DFT results

Within GFN1-xTB (tight binding), monoclinic ZrGeSi4N8 (space group Pm) (-3.6% biaxial strain parallel to (001)) is found to have an average volume per atom of 11.4 Å³ per atom.
tetragonal germania (uniaxially strained by +0.75% along [001]) was studied in rigid-ion Morse (force field), where its average volume per atom equals 9.4 Å³ per atom. When unstrained GeO2 (P42/mnm) is measured, the volume is 9.23 Å³/atom (diffraction).
MgPt (space group Pm-3m) was studied in DFT-PBE, where its average volume per atom equals 16.1 Å³ per atom.
Within PET-OMat-S (machine-learned potential), hexagonal SiGe (space group P6_3mc) (-4.5% biaxial strain parallel to (0001)) is found to have an average volume per atom of 20.4 Å³ per atom.
Within PET-OMat-S (machine-learned potential), Mn2SeTe (space group P-4m2) (remark: not the ground state) is found to have an average volume per atom of 28.9 Å³ per atom.
monoclinic GeSi2O6 (space group C2) (uniaxially strained by +1% along [100]) was studied in rigid-ion Morse (force field), where its average volume per atom equals 13.8 Å³ per atom.
Within PBE+U, orthorhombic Na3PdMnO4 (space group Cmcm) is found to have an average volume per atom of 15.1 Å³ per atom.
tetragonal PbSrTi2O6 (space group P4mm) was studied in MACE-MPA-0+D3(BJ) (machine-learned potential), where its average volume per atom equals 12.3 Å³ per atom.
Within SevenNet-0 (machine-learned potential), PdPtBiI (space group P3m1) is found to have an average volume per atom of 23.8 Å³ per atom.
Within PBEsol+D3, monoclinic aluminium chloride (space group C2/m) (-2% biaxial strain parallel to (001)) is found to have an average volume per atom of 20.6 Å³ per atom. When unstrained AlCl3 (C2/m) is measured, the volume is 22.09 Å³/atom (diffraction).
trigonal Al3PAs2 (space group P3m1) was studied in DFT-r2SCAN, where its average volume per atom equals 22.1 Å³ per atom.
ZrCuSi2 (space group P4/nmm) (-3% biaxial strain in the (001) plane) was studied in DFT-PBEsol, where its average volume per atom equals 14.7 Å³ per atom.
tetragonal La438 (space group I4/mmm) (+2% biaxial strain parallel to (001)) was studied in CHGNet 0.3.0 (machine-learned potential), where its average volume per atom equals 14.2 Å³ per atom. Experiment gives unstrained La4Ni3O8 (I4/mmm) a volume of 13.72 Å³/atom (diffraction).
β-silicon nitride was studied in PET-MAD-S 1.6+D3(BJ) (machine-learned potential), where its average volume per atom equals 10.3 Å³ per atom. Measurements on Si3N4 (P63/m) find a volume of 10.40 Å³/atom (295 K, diffraction).
Within PBE+D3(BJ), orthorhombic magnesium chloride (space group Pmma) is found to have an average volume per atom of 22.7 Å³ per atom. As measured, MgCl2 (P-3m1) has a volume of 22.68 Å³/atom (diffraction).
hexagonal K3Mo2O7I (space group P6_3/mmc) was studied in PET-OMat-S (machine-learned potential), where its average volume per atom equals 20.8 Å³ per atom.
Zr8Mo4CN3 (space group P-3m1) (at 8 GPa) was studied in DFT-PBEsol, where its average volume per atom equals 15.0 Å³ per atom.
rhombohedral ScYLu2O6 (space group R32) (P = 3 GPa) was studied in DFT-PBE, where its average volume per atom equals 13.7 Å³ per atom.
stannite Cu2CdGeSe4 (space group I-42m) (-1.2% biaxial strain in the (001) plane) was studied in PET-OMAD-S (machine-learned potential), where its average volume per atom equals 22.4 Å³ per atom.
Within PET-MAD-S 1.6 (machine-learned potential), cubic PtPdSi (space group F-43m) (uniaxially strained by +3% along [001]) is found to have an average volume per atom of 15.4 Å³ per atom.
cubic Pb2HfNbO6 (space group Fm-3m) was studied in DFT-r2SCAN, where its average volume per atom equals 13.7 Å³ per atom.
monoclinic Bi4PO4I (space group C2/m) was studied in DFT-PBEsol, where its average volume per atom equals 19.3 Å³ per atom.
monoclinic NbW2MoSi8 (space group P2/m) (+1% biaxial strain parallel to (010)) was studied in DFT (LDA), where its average volume per atom equals 13.6 Å³ per atom.
orthorhombic Co2NiPt2CuAl6 (space group Pmm2) was studied in MACE-MPA-0 (machine-learned potential), where its average volume per atom equals 13.0 Å³ per atom.
trigonal Cd5HgS5Se (space group P3m1) (P = 0.5 GPa) was studied in Stillinger-Weber (force field), where its average volume per atom equals 25.1 Å³ per atom.
Within CHGNet 0.3.0 (machine-learned potential), Ga2O3 (space group P-3m1) (remark: doubtful: it relaxed to a cell whose proportions differ from the given one's by over 8%) is found to have an average volume per atom of 12.8 Å³ per atom. Experiment gives Ga2O3 (C2/m) a volume of 10.44 Å³/atom (273 K, diffraction).
Cd5S2Se3 (space group C2/m) was studied in MACE-MPA-0 (machine-learned potential), where its average volume per atom equals 22.6 Å³ per atom.
tetragonal BaSrHfSnO6 (space group I-4) was studied in SevenNet-l3i5 (machine-learned potential), where its average volume per atom equals 14.3 Å³ per atom.
Within DFT-PBE, Cd3Zn3C2S2 (space group Cmm2) is found to have an average volume per atom of 18.0 Å³ per atom.
Hf2ZrCN2 (space group Imm2) (+2% biaxial strain in the (001) plane) was studied in DFT (LDA), where its average volume per atom equals 11.9 Å³ per atom.
InGa3As4 (space group Amm2) was studied in DFT (LDA), where its average volume per atom equals 23.7 Å³ per atom.
Within vdW-DF-C09, orthorhombic ZrTiC2 (space group Pmmn) is found to have an average volume per atom of 11.4 Å³ per atom.